First-principles data

When In7PAs6 (R3m) is calculated with r2SCAN, the length of lattice vector a is 4.300 angstrom, the cell length c is 73.70 angstrom, the ρ is 5.422 g/cm³, the mean NN distance is 2.625 angstrom, the shortest center-to-vertex distance in the As coordination polyhedron is 2.637 angstrom and the d_max from As to its first coordination shell is 2.646 angstrom.

When unstrained SrMn2Sb2 (trigonal CaAl2Si2-type, P-3m1) is measured, a = 4.589, c = 7.753 Å (300 K, hexagonal setting, powder XRD). When SrMn2Sb2 (strontium manganese antimonide) (P-3m1) ((0001)-plane biaxial strain: +1%) is calculated with PBEsol (remark: not the ground state), the length of lattice vector a is 4.302 angstrom, the cell length c is 7.842 angstrom, the ρ is 5.827 g/cm³, the mean NN distance is 2.740 angstrom, the shortest center-to-vertex distance in the Sr coordination polyhedron is 3.284 angstrom and the d_max from Sr to its first coordination shell is 3.284 angstrom.

Experimentally, RbN3 (tetragonal, I4/mcm) has a density of 2.79 g/cm³ (298 K). When RbN3 (rubidium azide) (P4/mmm) is calculated with r2SCAN, the length of lattice vector a is 3.740 angstrom, the cell length c is 5.572 angstrom, the ρ is 2.717 g/cm³ and the mean NN distance is 1.660 angstrom.

Experimentally, TaS2 (P63/mmc) has a = 3.316, c = 12.07 Å and a density of 6.86 g/cm³ (hexagonal). When 2H-tantalum disulfide is calculated with r2SCAN+D3(BJ), the length of lattice vector a is 3.320 angstrom, the cell length c is 12.10 angstrom, the ρ is 7.045 g/cm³, the mean NN distance is 2.466 angstrom, the shortest center-to-vertex distance in the S coordination polyhedron is 2.466 angstrom and the d_max from S to its first coordination shell is 2.466 angstrom.

When ordered Hf0.5Zr0.5O2 (P-4m2) is calculated with r2SCAN, the length of lattice vector a is 3.582 angstrom, the cell length c is 5.200 angstrom, the ρ is 8.306 g/cm³, the mean NN distance is 2.064 angstrom and the shortest distance between zirconium and a neighbouring atom is 2.070 angstrom.

We ran r2SCAN on intermetallic LaHg3Al (I4mm) and found that its length of lattice vector a is 4.631 angstrom, its cell length c is 11.25 angstrom, its ρ is 10.56 g/cm³, its mean NN distance is 2.776 angstrom, its shortest center-to-vertex distance in the La coordination polyhedron is 3.478 angstrom and its d_max from La to its first coordination shell is 3.739 angstrom.

In the lab, NbS2 (R3m) shows a = 3.33, c = 17.91 Å (rhombohedral) and a density of 4.4 g/cm³ (rhombohedral, 298 K). When 3R-niobium disulfide (R3m) is calculated with r2SCAN+D3(BJ), the length of lattice vector a is 3.332 angstrom, the cell length c is 18.18 angstrom, the ρ is 4.474 g/cm³, the mean NN distance is 2.472 angstrom, the shortest center-to-vertex distance in the Nb coordination polyhedron is 2.470 angstrom and the d_max from Nb to its first coordination shell is 2.474 angstrom.

When HfSe3 (P21/m) is measured, a = 5.379 Å (295 K, powder X-ray diffraction, on the paper's own axes). When HfSe3 (hafnium triselenide) (P2_1/m) ((001)-plane biaxial strain: -1.5%) is calculated with r2SCAN+D3(BJ), the length of lattice vector a is 5.317 angstrom, the b is 3.669 angstrom, the cell length c is 9.524 angstrom, the ρ is 7.489 g/cm³, the mean NN distance is 2.529 angstrom and the shortest center-to-vertex distance in the Hf coordination polyhedron is 2.701 angstrom.

Experiment gives N (P63/mmc) a = 4.05, c = 6.604 Å (β, below -210.00 °C). When N (nitrogen) (P6_3/mmc) is calculated with HSE06+D3 (remark: doubtful: two programs disagree under rVV10), the length of lattice vector a is 3.669 angstrom, the cell length c is 7.427 angstrom, the shortest center-to-vertex distance in the N coordination polyhedron is 1.102 angstrom and the d_max from N to its first coordination shell is 1.102 angstrom.

We ran r2SCAN on intermetallic CaAg3Ga2 (Cmmm) and found that its length of lattice vector a is 5.335 angstrom, its b is 9.746 angstrom, its cell length c is 4.501 angstrom, its ρ is 7.140 g/cm³, its mean NN distance is 2.778 angstrom and its average distance from Ag to its 8 nearest neighbors is 2.815 angstrom.

Experiment gives unstrained AgTaO3 (perovskite type) a density of 9.244 g/cm³ (X-ray cell volume). When AgTaO3 (silver tantalate) (C2/m) ((010)-plane biaxial strain: -1.6%) is calculated with r2SCAN, the length of lattice vector a is 9.371 angstrom, the b is 8.489 angstrom, the cell length c is 7.099 angstrom, the ρ is 7.943 g/cm³, the mean NN distance is 1.948 angstrom and the shortest center-to-vertex distance in the O coordination polyhedron is 1.805 angstrom.

We ran r2SCAN on intermetallic PtNiCuAl2 (Cm) and found that its length of lattice vector a is 7.034 angstrom, its b is 4.058 angstrom, its cell length c is 5.034 angstrom, its ρ is 8.582 g/cm³, its mean NN distance is 2.445 angstrom and its average distance from Ni to its 11 nearest neighbors is 2.579 angstrom.

We ran r2SCAN on ordered Mg0.5Zn0.5O (P-4m2) (at p = 1.5 GPa) and found that its length of lattice vector a is 3.228 angstrom, its cell length c is 4.485 angstrom, its ρ is 4.322 g/cm³, its mean NN distance is 1.960 angstrom, its shortest center-to-vertex distance in the Zn coordination polyhedron is 1.976 angstrom and its d_max from Zn to its first coordination shell is 1.976 angstrom.

When ordered In0.6Ga0.4As (R3m) ((0001)-plane biaxial strain: +3%) is calculated with r2SCAN, the length of lattice vector a is 4.322 angstrom, the cell length c is 50.76 angstrom, the ρ is 5.208 g/cm³, the mean NN distance is 2.558 angstrom, the shortest center-to-vertex distance in the As coordination polyhedron is 2.454 angstrom and the d_max from As to its first coordination shell is 2.650 angstrom.

We ran r2SCAN on Si2CSn (Fmm2) and found that its length of lattice vector a is 3.678 angstrom, its b is 8.956 angstrom, its cell length c is 9.068 angstrom, its ρ is 4.156 g/cm³, its mean NN distance is 1.994 angstrom and its shortest center-to-vertex distance in the Sn coordination polyhedron is 2.223 angstrom.

When CoNi3Al2 (P2/m) is calculated with PBEsol, the length of lattice vector a is 4.171 angstrom, the b is 2.654 angstrom, the cell length c is 6.141 angstrom, the ρ is 7.123 g/cm³, the mean NN distance is 2.453 angstrom and the lattice angle β of the conventional cell is 97.72 °.

When Ba2ScTaO6 (barium scandium tantalum oxide) (P4/mmm) is calculated with HSE06, the length of lattice vector a is 5.841 angstrom, the cell length c is 4.097 angstrom, the ρ is 7.088 g/cm³ and the mean NN distance is 2.181 angstrom.

When PdAgO2 (palladium silver oxide) (Pmmm) ((001)-plane biaxial strain: -1%) is calculated with r2SCAN, the length of lattice vector a is 2.968 angstrom, the b is 3.321 angstrom, the cell length c is 5.474 angstrom, the ρ is 7.580 g/cm³, the mean NN distance is 2.044 angstrom and the shortest center-to-vertex distance in the Pd coordination polyhedron is 2.004 angstrom.

When Sr2WO5 (C2/c) is calculated with HSE06, the length of lattice vector a is 11.38 angstrom, the b is 5.699 angstrom, the cell length c is 7.707 angstrom, the ρ is 6.200 g/cm³, the mean NN distance is 2.044 angstrom and the lattice angle β of the conventional cell is 109.7 °.

We ran r2SCAN on intermetallic Ti6PdIn (Pm-3) and found that its length of lattice vector a is 5.133 angstrom, its ρ is 6.241 g/cm³ and its mean NN distance is 2.578 angstrom.

When CdHg2Zn3Se6 (cadmium mercury zinc selenide) (Pmm2) is calculated with r2SCAN, the length of lattice vector a is 4.155 angstrom, the b is 4.158 angstrom, the cell length c is 17.95 angstrom, the ρ is 6.338 g/cm³ and the mean NN distance is 2.530 angstrom.

We ran r2SCAN on Sc3Se2S2 (C2/m) (+1% biaxial strain in the (001) plane) and found that its length of lattice vector a is 12.47 angstrom, its b is 3.760 angstrom, its cell length c is 6.541 angstrom, its ρ is 3.918 g/cm³, its mean NN distance is 2.640 angstrom and its shortest center-to-vertex distance in the S coordination polyhedron is 2.625 angstrom.

We ran r2SCAN on LiGeAs (R3m) and found that its length of lattice vector a is 3.744 angstrom, its cell length c is 15.13 angstrom, its ρ is 4.191 g/cm³, its mean NN distance is 2.608 angstrom and its average distance from As to its 6 nearest neighbors is 2.660 angstrom.

When InGa4P2Sb3 (R3m) is calculated with r2SCAN, the length of lattice vector a is 4.213 angstrom, the cell length c is 51.61 angstrom, the ρ is 5.155 g/cm³, the mean NN distance is 2.498 angstrom, the shortest center-to-vertex distance in the In coordination polyhedron is 2.574 angstrom and the d_max from In to its first coordination shell is 2.835 angstrom.